Calculations on B19 AuTi martensite with LDA yield a density of states within about 0.2 eV of the Fermi level of 1.214 states/eV per atom, a mean Fermi velocity of 2.644 10⁵ m/s, a spin polarisation near the Fermi level of 2.00 % and a largest spin moment on one atom of 0.364 μB. In experiments on it, the ordered moment is 0.15 μB (for Ti, at 2 K, by neutron diffraction, on a polycrystal).
Calculations on Pb2Sc2STe4 (space group R3m) with r2SCAN+rVV10 yield a density of states within about 0.2 eV of the Fermi level of 0.175 states/eV per atom.